Ba2EuCaMg2 (space group I4/mmm) was studied in DFT-PBEsol (remark: not the ground state), where its bulk modulus B equals 16 GPa.
Within rMS-RPBEl, C40 NbSi2 (space group P6_222) is found to have an atomic volume of 15 Å³ per atom. When it is measured, the volume is 14.60 Å³/atom (diffraction).
BaPb2 (space group P-3m1) was studied in DFT-PBEsol, where its lowest q = 0 optical phonon frequency ν_opt (minus sign if imaginary) equals 76.44 cm-1.
Si4C3Ge (space group I-42m) (under 7.5 GPa) was studied in hybrid DFT (HSE06), where its calculated electronic band gap equals 0.7 eV.